crystal, space group, system, theory, remark, result, measured
Cu2CdTiS4, I-42m, "neutral Ti interstitial, 32-atom cell", PBE, "doubtful: the moment doesn't fit the electron count, so bands are partly filled on this k-mesh", calculated widest gap in the density of states around EF 0.306 eV; calculated energy of the lowest unoccupied state relative to the highest occupied state 0.000 eV, -
trigonal In3GaTe2Se2, P3m1, "neutral vacant tellurium site (VTe) (site 1 of 2), 32-atom cell", HSE06@PBE, -, calculated widest gap in the density of states around EF 0.512 eV; calculated energy of the lowest unoccupied state relative to the highest occupied state 0.512 eV, -
β-silicon nitride, -, -, HSE06@PBE, -, calculated widest gap in the density of states around EF 5.807 eV; calculated energy of the lowest unoccupied state relative to the highest occupied state 5.807 eV, Si3N4 (amorphous): band gap = 5.0 eV (stoichiometric)
MnCr2O4, I41md, "P substituting for O (site 1 of 2), 1 in 16", revPBE, -, calculated widest gap in the density of states around EF 0.214 eV; calculated energy of the lowest unoccupied state relative to the highest occupied state 0.088 eV, "undoped MnCr2O4 (Fd-3m): band gap = 2.5 eV (single crystal, 10 K, optical conductivity onset from reflectivity)"
trigonal Mo2S3Se, P3m1, -, rev-vdW-DF2, -, calculated widest gap in the density of states around EF 0.775 eV; calculated energy of the lowest unoccupied state relative to the highest occupied state 0.775 eV, "Mo2S3Se (alloy, P63/mmc): optical gap = 1.79 eV (1 layer, photoluminescence)"
tetragonal SnSiO4, P-421m, "nitrogen-on-oxygen substitution (NO) (4-fold site), 12.5% N", PBE+D3, -, calculated widest gap in the density of states around EF 1.712 eV; calculated energy of the lowest unoccupied state relative to the highest occupied state 0.140 eV, -
monoclinic GeSi7, Pm, -, r2SCAN, -, calculated widest gap in the density of states around EF 0.509 eV; calculated energy of the lowest unoccupied state relative to the highest occupied state 0.509 eV, -
InTe, -, sheet, HSEsol, -, calculated widest gap in the density of states around EF 2.316 eV; calculated energy of the lowest unoccupied state relative to the highest occupied state 2.316 eV, -
orthorhombic lanthanum metaphosphate, C2221, -, HSE06, -, calculated widest gap in the density of states around EF 7.560 eV; calculated energy of the lowest unoccupied state relative to the highest occupied state 7.560 eV, -
Cd4Se3S, P-43m, "Cl substituting for S, 1 in 4", LDA, -, calculated widest gap in the density of states around EF 0.439 eV; calculated energy of the lowest unoccupied state relative to the highest occupied state 0.000 eV, -
trigonal AlBN2, P3m1, "neutral boron on the aluminum site (BAl), 36-atom cell", PBE0@PBE, -, calculated widest gap in the density of states around EF 6.229 eV; calculated energy of the lowest unoccupied state relative to the highest occupied state 6.229 eV, -
orthorhombic Cs2Ni3P2I2, Fmm2, "copper-on-nickel substitution (CuNi) (site 2 of 2), 16.7% Cu", PBE, -, calculated widest gap in the density of states around EF 0.711 eV; calculated energy of the lowest unoccupied state relative to the highest occupied state 0.000 eV, -
tetragonal Zn4GeSiO8, I-4, "neutral vacant oxygen site (VO) (next to 1 Si), 28-atom cell", HSE06, -, calculated widest gap in the density of states around EF 3.708 eV; calculated energy of the lowest unoccupied state relative to the highest occupied state 3.708 eV, -
trigonal Zn2SSe, P3m1, "neutral copper in an interstitial position (Cu_i), under +1% of biaxial strain in the (0001) plane, 36-atom cell", LDA, -, calculated widest gap in the density of states around EF 0.930 eV; calculated energy of the lowest unoccupied state relative to the highest occupied state 0.000 eV, -
monoclinic silicon, C2/m, "gallium substitutional (GaSi) (site 2 of 4), 6.25% Ga", r2SCAN, -, calculated widest gap in the density of states around EF 0.352 eV; calculated energy of the lowest unoccupied state relative to the highest occupied state 0.000 eV, undoped Si (Fd-3m): band gap = 1.17 eV (0 K)
ScNbCo2Sb2, R3m, "Ti substituting for Sc, 1 in 4", rev-vdW-DF2, -, calculated widest gap in the density of states around EF 1.010 eV; calculated energy of the lowest unoccupied state relative to the highest occupied state 0.000 eV, -
Zn2HfO4, Fd-3m, "neutral O vacancy, 28-atom cell", HSE06@PBE, -, calculated widest gap in the density of states around EF 2.862 eV; calculated energy of the lowest unoccupied state relative to the highest occupied state 2.862 eV, -
hexagonal MoSSe, P-6m2, "neutral hydrogen in an interstitial position (H_i), 24-atom cell", PBE+D3(BJ), -, calculated widest gap in the density of states around EF 0.505 eV; calculated energy of the lowest unoccupied state relative to the highest occupied state 0.000 eV, "MoSSe (P3m1): optical gap = 1.78 eV (film, 1 layer, 0 K, photoluminescence of the neutral exciton)"
tetragonal lutetium oxyiodide, P4/nmm, "sulfur-on-iodine substitution (SI), 1 in 8", PBE+D3(BJ), -, calculated widest gap in the density of states around EF 3.108 eV; calculated energy of the lowest unoccupied state relative to the highest occupied state 0.000 eV, -
tetragonal HZO, P-4m2, "neutral vacant hafnium site (VHf), 24-atom cell", HSE06@PBE, -, calculated widest gap in the density of states around EF 3.186 eV; calculated energy of the lowest unoccupied state relative to the highest occupied state 1.585 eV; total spin moment ms of the cell 4 μB; maximum atom-resolved spin moment 0.419 μB, -
RbKAl2F8, Cmmm, "Ge substituting for Al, 1 in 4", PBE0@PBE, -, calculated widest gap in the density of states around EF 4.803 eV; calculated energy of the lowest unoccupied state relative to the highest occupied state 2.316 eV; total spin moment ms of the cell 1 μB; maximum atom-resolved spin moment 0.315 μB, -
tetragonal HfZr4O10, I4/m, "neutral hafnium on the zirconium site (HfZr), 45-atom cell", optB88-vdW, -, calculated widest gap in the density of states around EF 3.409 eV; calculated energy of the lowest unoccupied state relative to the highest occupied state 3.409 eV, -
Pb3CdSSe3, R3m, -, PBE, -, calculated widest gap in the density of states around EF 0.559 eV; calculated energy of the lowest unoccupied state relative to the highest occupied state 0.559 eV, -
monoclinic Al7P3As4, C2, "magnesium-on-aluminum substitution (MgAl) (site 2 of 4), 1 in 14", PBE, -, calculated widest gap in the density of states around EF 1.480 eV; calculated energy of the lowest unoccupied state relative to the highest occupied state 0.000 eV, -
trigonal WSSe, P-3m1, -, GFN1-xTB (tight binding), -, calculated widest gap in the density of states around EF 1.450 eV; calculated energy of the lowest unoccupied state relative to the highest occupied state 1.450 eV, "WSSe (P3m1): optical gap = 1.84 eV (film, 1 layer, photoluminescence band centre)"
orthorhombic lead aluminate, Ama2, "germanium-on-aluminum substitution (GeAl), 1 in 12", WC, -, calculated widest gap in the density of states around EF 3.733 eV; calculated energy of the lowest unoccupied state relative to the highest occupied state 0.000 eV, -
tetragonal γ-lithium aluminum oxide, -, "neutral vacant oxygen site (VO), 32-atom cell", PBEsol, -, calculated widest gap in the density of states around EF 3.499 eV; calculated energy of the lowest unoccupied state relative to the highest occupied state 3.499 eV, -
tetragonal CsY2CAs, P4mm, "calcium-on-yttrium substitution (CaY), under +1% of biaxial strain in the (001) plane (on the ordered crystal's own axes), 8.33% Ca", PBE, -, calculated widest gap in the density of states around EF 0.455 eV; calculated energy of the lowest unoccupied state relative to the highest occupied state 0.000 eV, -
monoclinic TiSiN2O, Cc, "germanium-on-silicon substitution (GeSi), 1 in 6", PBE, -, calculated widest gap in the density of states around EF 2.530 eV; calculated energy of the lowest unoccupied state relative to the highest occupied state 2.530 eV, -
GaP, I-4m2, "Zn substituting for Ga, under +2.4% of biaxial strain in the (001) plane, 1 in 16", PBEsol+D3, -, calculated widest gap in the density of states around EF 1.053 eV; calculated energy of the lowest unoccupied state relative to the highest occupied state 0.000 eV, GaP (F-43m): band gap = 2.25 eV (p-type)
monoclinic titanium orthosilicate, C2, "boron-on-silicon substitution (BSi), 1 in 6", r2SCANh, -, calculated widest gap in the density of states around EF 4.287 eV; calculated energy of the lowest unoccupied state relative to the highest occupied state 0.613 eV; total spin moment ms of the cell 1 μB; maximum atom-resolved spin moment 0.237 μB, -
trigonal ScGaAlN3, P3m1, "neutral gallium on the aluminum site (GaAl), 24-atom cell", HSE06, -, calculated widest gap in the density of states around EF 2.530 eV; calculated energy of the lowest unoccupied state relative to the highest occupied state 2.530 eV, -